Within hybrid DFT (HSE06), the strontium tungsten oxide Sr2W3O8 [C2/m, No. 12] (-1.2% biaxial strain in the (010) plane) is found to have a density of states within about 0.4 eV of the Fermi level of 0.064 states/eV per atom.

Sc8BiSbTe6 [Fmm2, No. 42] was studied in HISS, where its density of states within about 0.4 eV of the Fermi level equals 0.395 states/eV per atom.

the iron silicide Fe8Si [I4/mmm, No. 139] (no spin) was studied in DFT (r2SCAN), where its density of states within about 0.4 eV of the Fermi level equals 1.402 states/eV per atom and its energy relative to the ferromagnetic start equals 622.6 meV per Fe atom.

the molybdenum vanadium sulfide Mo3VS8 [Pmm2, No. 25] was studied in rVV10, where its density of states within about 0.4 eV of the Fermi level equals 0.312 states/eV per atom, its shear modulus (Hill average) equals 33.22 GPa, its Young's modulus (Hill average) equals 83.50 GPa and its Poisson's ratio (Hill average) equals 0.257.

Ba2Ir3Pt [R-3m] was studied in v2-sregTM, where its density of states within about 0.4 eV of the Fermi level equals 0.790 states/eV per atom.

Mo4GaTe4Se4 [F-43m, No. 216] (-1.5% biaxial strain in the (001) plane) was studied in TM, where its density of states within about 0.4 eV of the Fermi level equals 0.558 states/eV per atom.

the Y-Fe-Cd compound YFeCd5 [P4/mmm, No. 123] (-1.6% biaxial strain in the (110) plane) was studied in hybrid DFT (HSE06) (remark: not the ground state), where its density of states within about 0.4 eV of the Fermi level equals 0.439 states/eV per atom and its largest spin moment on one atom equals 3.137 μB.

Cd6SnS3Se4 [Cm, No. 8] (-1% biaxial strain in the (001) plane) was studied in DFT (r2SCAN), where its density of states within about 0.4 eV of the Fermi level equals 0.050 states/eV per atom, its energy relative to the unstrained cell equals 1.934 meV/atom and its mean in-plane stress, positive in tension equals -1.219 GPa.

Within DFT (r2SCAN), the Ru-Fe-Al compound Ru4FeAl3 [P4/mmm, No. 123] (-1.5% uniaxial strain along [001]) is found to have a density of states within about 0.4 eV of the Fermi level of 0.627 states/eV per atom, a largest spin moment on one atom of 2.813 μB, an energy relative to the unstrained cell of 2.882 meV/atom and a uniaxial stress, positive in tension of -4.216 GPa.

Within LDA (VWN), HfTaSi4C6 [Cm, No. 8] is found to have a density of states within about 0.4 eV of the Fermi level of 0.278 states/eV per atom.

Within DFT (r2SCAN), Ca2FeO3Cl [P4/nmm, No. 129] (+2% biaxial strain in the (001) plane, other dimensions held) is found to have a density of states within about 0.4 eV of the Fermi level of 0.103 states/eV per atom, a spin polarisation near the Fermi level of -45.12 %, a largest spin moment on one atom of 4.012 μB, an energy relative to the unstrained cell of 7.900 meV/atom and a mean in-plane stress, positive in tension of 4.424 GPa. Measurements on Ca2FeO3Cl (P4/nmm) find an ordered moment of 3.89 μB (for Fe, at 4 K, by neutron diffraction, on a powder).

Zn8S3O2SeTe2 [Pmm2, No. 25] was studied in DFT-PBEsol, where its density of states within about 0.4 eV of the Fermi level equals 0.118 states/eV per atom.

ordered Ti0.8Zr0.2Se2 [P-3m1, No. 164] was studied in GFN1-xTB (tight binding), where its density of states within about 0.4 eV of the Fermi level equals 1.690 states/eV per atom.

the magnesium cobalt nickel oxide MgCoNi3O8 [R-3m, No. 166] (+1.5% biaxial strain in the (11-20) plane) was studied in DFT-PBEsol, where its density of states within about 0.4 eV of the Fermi level equals 0.685 states/eV per atom, its energy relative to the unstrained cell equals 2.976 meV/atom and its mean in-plane stress, positive in tension equals 3.094 GPa.

TaW3Se7Te [P3m1, No. 156] was studied in DFT (LDA), where its density of states within about 0.4 eV of the Fermi level equals 0.268 states/eV per atom.

Cd6S2SeTe3 [C2/m, No. 12] was studied in DFT-PBEsol, where its density of states within about 0.4 eV of the Fermi level equals 0.265 states/eV per atom.